Computed values

Crystal & Space group & Method & Result & measured \\
\hline
orthorhombic MgCdS$_2$ & Pna2$_1$ & DFT-HSE06 & computed minimum direct band gap 3.37 eV; computed E$_g$ (with SOC) 3.34 eV & - \\
Lu2UTiO8 & C2 & DFT-HSE06 & computed minimum direct band gap 3.75 eV; volumetric mass density 8.66 g/cm^3 & - \\
orthorhombic CsAuTe & Pmma & HSEsol & computed minimum direct band gap 1.71 eV; computed E$_g$ (with SOC) 1.57 eV; volumetric mass density 6.49 g/cm^3; energy relative to competing phases -50 meV per atom & - \\
monoclinic GaAlO$_3$ & C2/c & DFT-HSE06 & computed minimum direct band gap 5.11 eV; volumetric mass density 4.91 g/cm^3; energy relative to competing phases -2 meV per atom & GaAlO3 (alloy, R-3c): band gap = 6.45 eV (film, XPS energy-loss onset) \\
hexagonal Ga$_2$TeSe & P6$_3$mc & DFT-HSE06 & computed minimum direct band gap 1.24 eV; computed E$_g$ (with SOC) 1.15 eV & GaTe0.5Se0.5 (alloy, monoclinic, C2/m): band gap = 1.8 eV (nanostructure, photoluminescence) \\
rhombohedral CdAlSbS & R3m & DFT-HSE06 & computed minimum direct band gap 1.05 eV & - \\
MgSi4C4O & R3m & r2SCAN+rVV10 & computed minimum direct band gap 3.59 eV & - \\
rhombohedral Mg$_7$TeI$_{12}$ & R$\bar{3}$ & DFT-HSE06 & computed minimum direct band gap 3.44 eV & - \\
beta-gallium(II) selenide & P6$_3$/mmc & HSE06+D3 & computed minimum direct band gap 1.82 eV; computed E$_g$ (with SOC) 1.73 eV; volumetric mass density 5.21 g/cm^3; energy relative to competing phases -84 meV per atom & smallest direct gap = 1.97 eV (powder, diffuse reflectance), band gap = 2.09 eV (hexagonal), density = 5.03 g/cm³ (hexagonal) \\
monoclinic SrLaMgTaO$_6$ & P2$_1$ & DFT-HSE06 & computed minimum direct band gap 5.92 eV & - \\
orthorhombic Rb$_6$Al$_3$H$_4$F$_{11}$ & Pmm2 & DFT-HSE06 & computed minimum direct band gap 6.94 eV; computed E$_g$ (with SOC) 6.89 eV & - \\
cubic Mg$_6$SnSe$_8$ & Fm$\bar{3}$m & DFT-HSE06 & computed minimum direct band gap 1.35 eV & - \\